How well do first-principles methods describe C12H18N2S4 (P21/c)?

Volume
- calculated, r2SCAN+rVV10: 9.81 Å³/atom
- measured: 10.36 Å³/atom (293 K, diffraction)